r2SCAN+D3(BJ) predicts that trigonal MoSnSi [P3212] (remark: doubtful: the gap is so narrow that the bands may be inverted) has a conduction-band effective mass of 0.47 m₀.
B3LYP gives monoclinic Ca2VN3 [C2/c] (pressure: 4 GPa) a theoretical smallest valence-to-conduction band gap at the same k-point of 3.342 eV.
r2SCAN+D3(BJ) predicts that cubic ruthenium(VIII) oxide [P-43n] ((111) biaxial strain, ε = +2.4%) has a strain energy E_s of 0.764 meV atom⁻¹ and a mean in-plane stress σ_∥ (positive = tensile) of 0.653 GPa.
MACE-MPA-0 (machine-learned potential) predicts that Pt2Mo-type VNi2 (uniaxial [010] strain of -1%) has a strain energy E_s of 0.407 meV atom⁻¹ and a uniaxial stress (+ tensile, − compressive) of -1.089 GPa.
r2SCAN+rVV10 predicts that cubic tetramanganese nitride [Pm-3m] (remark: doubtful) has a bulk modulus B_0 of 112 GPa.
rSCAN predicts that monoclinic GeSi2O6 [C2] (uniaxially strained by +2.4% along [100], zero transverse strain) has a theoretical smallest valence-to-conduction band gap at the same k-point of 5.450 eV.
PBE predicts that orthorhombic Sn2SbTaO6 [Amm2] (remark: doubtful: it includes the strain energy of another functional's geometry) has a formation enthalpy of -1.66 eV atom⁻¹.
PBE predicts that orthorhombic La2NCl3 [Ibam] ((001) biaxial strain, ε = -0.5%) has a theoretical smallest valence-to-conduction band gap at the same k-point of 3.325 eV.
PBE gives orthorhombic TiWCN [Pmm2] an atomic volume of 10.3 Å³/atom.
r2SCAN predicts that cubic lithium hydride [Fm-3m] (uniaxial [110] strain of -3%) (remark: without LO-TO splitting) has a maximum zone-center phonon frequency (no LO-TO splitting) of 668 cm-1. Experimentally, unstrained LiH (Fm-3m) has a highest zone-centre phonon of 592.4 cm⁻¹.
PBEsol gives orthorhombic GaAlAs2 [Pmn21] a conduction-band effective mass of 0.07 m₀.
GLLB-SC predicts that a sheet of Ge4SSeTe2 (under an in-plane biaxial strain of +3%) has a theoretical smallest valence-to-conduction band gap at the same k-point of 1.391 eV.
HSE06@PBE predicts that In3GaSe3S [P3m1] (at 4 GPa) has a theoretical smallest valence-to-conduction band gap at the same k-point of 1.271 eV.
PBEsol gives rhombohedral CuBiS3 [R-3c] (pressure: 6 GPa) an atomic volume of 17.9 Å³/atom.
r2SCAN+D4 gives monoclinic MgCd2SeTe2 [Cm] a theoretical band-gap energy of 1.57 eV.
LAK gives Pb2HfZrO6 [P4/mmm] (remark: doubtful) a conduction-band effective mass of 0.30 m₀.
PBEsol gives cubic TiSn5N8 [F-43m] a conduction-band effective mass of 0.16 m₀.
PBEsol gives HfNb2TiC4 [C2/m] (-1.5% biaxial strain in the (100) plane) an atomic volume of 10.8 Å³/atom.
PBE gives cubic Cs2TlBiBr6 [Fm-3m] ((001) biaxial strain, ε = +0.75%) a crystallographic density D_x of 4.301 g/cm^3, a mean NN distance of 3.190 Å, a d_min(Cs–first shell) of 4.288 Å, a longest Cs–neighbour distance in the first coordination sphere of 4.308 Å and a relative change in the (001) interplanar spacing of -0.204 %.
PBE+U predicts that Rb3Ni2O4 [Cc] has a maximum local spin moment of 1.990 μ_B.
PBE predicts that Sr2InNbS6 [Pmm2] (on the lattice of Sr2InVS6) has a theoretical smallest valence-to-conduction band gap at the same k-point of 0.975 eV.
PBE predicts that hexagonal germanium antimonide [P63/mmc] has a crystallographic density D_x of 6.511 g/cm^3, a mean NN distance of 2.921 Å, an a-axis length of 4.006 Å, a cell parameter along the c axis of 7.133 Å and a shortest interatomic distance involving Ge of 2.921 Å.
PBEsol gives rhombohedral TaNb3N4 [R-3m] (pressure: 3 GPa) an electronic DOS in a window of about ±0.2 eV centered on the Fermi energy of 0.434 states/eV per atom.
LDA gives Mg3ZnO4 [P4/mmm] (at 5 GPa) an atomic volume of 9.0 Å³/atom.